As3 Ga6 P2 Sb1 in #115, on the lattice of In6P2As3Sb by r²SCAN => lowest Γ-point phonon frequency excluding acoustic modes (imaginary reported as negative) 45.62 cm^-1
Hf1 Pt1 Zn2 in #225 by HISS => calculated VBM–CBM gap 0.00 eV
TaTe4 (tantalum tetratelluride) in #124 by optB88-vdW => lowest Γ-point phonon frequency excluding acoustic modes (imaginary reported as negative) 48.53 cm^-1
Ag1 Ta8 in #139 by r²SCAN => mean atomic volume 18.0 Å³ per atom
Al1 In1 P2 in #156, +3% biaxial strain in the (0001) plane, other dimensions held by DFT-LDA => calculated VBM–CBM gap 1.28 eV [measured: Al0.5In0.5P (alloy, F-43m): smallest direct gap = 2.69 eV (film, 5 K)]
C1 Ga1 W2 in #194 by HSE => N(E) within ~0.2 eV of EF 0.423 states/eV per atom
MgGeP2 (magnesium germanium diphosphide) in #115 by r²SCAN (remark: without LO-TO splitting) => maximum zone-center phonon frequency (no LO-TO splitting) 391 cm^-1
2H-metallic silver, +6.75% shear strain between [0001] and [11-20] by DFT-LDA => N(E) within ~0.2 eV of EF 0.278 states/eV per atom, average electron speed at the Fermi level 13.07 10⁵ m/s, E_strain 5.701 meV/atom, shear component of the stress tensor 1.900 GPa